Calculated properties

1. K2AuSbCl6 [No. 225]: RPBE volume per atom 32.9 Å³/atom
2. GeBi2Se2Te2 [I-4m2], at 2 GPa: PBE calculated bandgap energy 0.00 eV
3. Li4Ag2ZnGe [R3m]: SevenNet-0 (machine-learned potential) heat of formation -0.28 eV/atom
4. SrTiO3 [Imma]: PBE CBM effective mass 0.61 m₀; vs expt.: SrTiO3 (Pm-3m): electron mass = 1.5 mₑ (a cyclotron mass, at a low temperature, by quantum oscillations, on electron-doped single crystals)
5. beta-mercury(II) sulfide: HSE06 calculated bandgap energy 0.32 eV; vs expt.: HgS (F-43m): optical gap = 0.54 eV (film, absorption edge from transmission and reflection)
6. Rb2MoO4 (dirubidium molybdate) [No. 227]: PBEsol hole effective mass (harmonic mean over directions) 2.962 m₀, Voigt–Reuss–Hill shear modulus 18.71 GPa, Hill-averaged Young's modulus 48.35 GPa, stiffness matrix element C11 76.22 GPa, stiffness matrix element C12 20.09 GPa
7. Ga2BP3 [No. 44]: GLLB-SC hole effective mass (harmonic mean over directions) 0.258 m₀
8. AlH3 (aluminum trihydride) [No. 167], [0001] axis strained uniaxially by -2%: r2SCAN (remark: without LO-TO splitting) top zone-centre optical mode 2079 cm^-1
9. B2 AgY: rSCAN calculated bandgap energy 0.00 eV; vs expt.: band gap = 0 eV (B2 (CsCl type), a metal, no gap)
10. Sn4GeSTe4 [No. 160]: PBE a 4.382 Å, cell parameter along the c axis 55.19 Å, crystal density 5.916 g cm⁻³, average nearest-neighbor distance 2.983 Å, minimum first-shell coordination distance d_min of S 2.821 Å, longest S–neighbour distance in the first coordination sphere 3.060 Å
11. Li2TiGeO5 [P4/nmm], at 5 GPa: PBEsol a 6.582 Å, cell parameter along the c axis 4.241 Å, crystal density 3.875 g cm⁻³, average nearest-neighbor distance 1.792 Å, minimum first-shell coordination distance d_min of Ge 1.745 Å, longest Ge–neighbour distance in the first coordination sphere 1.745 Å; vs expt.: Li2TiGeO5 (P4/nmm) at ambient pressure: a = 6.611, c = 4.437 Å (X-ray powder diffraction)
12. AuScTi2O6 (gold scandium titanium oxide) [No. 25]: PBE calculated bandgap energy 1.26 eV
13. cubic Ba2BiTaO6 [No. 225]: PBE volume per atom 16.3 Å³/atom
14. antiperovskite Co3SnC [No. 221], NM calculation: PBEsol volume per atom 10.9 Å³/atom
15. Cs3RbV2F12 [P-4m2]: PBE+U maximum local spin moment 0.980 μ_B
16. LiInS2 (lithium indium disulfide) [No. 160]: PET-OMat-S (machine-learned potential) heat of formation -0.87 eV/atom
17. HfGeO4 [I41/a]: PBE (remark: doubtful) heat of formation -2.54 eV/atom
18. wurtzite zinc monosulfide [No. 186], [0001] axis strained uniaxially by +1.5%: Stillinger-Weber (force field) volume per atom 19.8 Å³/atom; vs expt.: unstrained ZnS (P63mc): volume = 19.81 Å³/atom (diffraction)
19. SrY2CoO5 (strontium yttrium cobalt oxide) [No. 71], NM calculation: PBEsol (remark: doubtful) DOS within ~0.4 eV of EF 0.445 states/eV per atom
20. Cd2SeTe [No. 156], -1.5% isotropic strain within the (0001) plane: PBE a 4.450 Å, cell parameter along the c axis 7.481 Å, crystal density 5.584 g cm⁻³, average nearest-neighbor distance 2.712 Å, minimum first-shell coordination distance d_min of Cd 2.672 Å, longest Cd–neighbour distance in the first coordination sphere 2.851 Å
21. LuAg2NiO4 [C2/m]: PBE mean distance d_avg of the 6 nearest atoms from the Ni site 2.034 Å
22. pyrite-type germanium(IV) oxide: PET-OMat-S (machine-learned potential) volume per atom 9.0 Å³/atom; vs expt.: GeO2 (P42/mnm): volume = 9.26 Å³/atom (diffraction)
23. Hg2PbP2 [P-4m2], at 6 GPa: AM05 DOS within ~0.2 eV of EF 0.403 states/eV per atom
24. WTiSe2Te2 [No. 187], +1% isotropic strain within the (0001) plane: rev-vdW-DF2 energy relative to the unstrained structure 2.131 meV atom⁻¹, ⟨σ∥⟩ (tension positive) 1.472 GPa
25. chalcopyrite copper indium ditelluride, +2.25% isotropic strain within the (110) plane: PBE energy relative to the unstrained structure 7.506 meV atom⁻¹, ⟨σ∥⟩ (tension positive) 1.724 GPa
26. CdZnSn2O6 (cadmium zinc tin oxide) [No. 146], [11-20] axis strained uniaxially by -1%: r2SCAN volume per atom 12.2 Å³/atom
27. SrBr2 (strontium dibromide) [No. 136], lattice parameters set to CaBr2 values: r2SCAN average nearest-neighbor distance 2.882 Å, mean distance d_avg of the 6 nearest atoms from the Sr site 2.906 Å
28. AlBP2 [P3m1]: SCAN hole effective mass (harmonic mean over directions) 0.434 m₀
29. W6PtAl intermetallic [No. 200]: PBE DOS within ~0.2 eV of EF 0.420 states/eV per atom
30. Sr5Sb3O12 [P-1], +1.6% uniaxial strain along [010]: PBE a 5.858 Å, unit-cell parameter b 6.083 Å, cell parameter along the c axis 8.368 Å, crystal density 5.543 g cm⁻³, average nearest-neighbor distance 2.152 Å, minimum first-shell coordination distance d_min of Sr 2.383 Å
31. La2RuGaO6 [I4/m]: MACE-MPA-0 (machine-learned potential) volume per atom 12.4 Å³/atom
32. In3SbBi2 [No. 25]: PBEsol heat of formation -0.01 eV/atom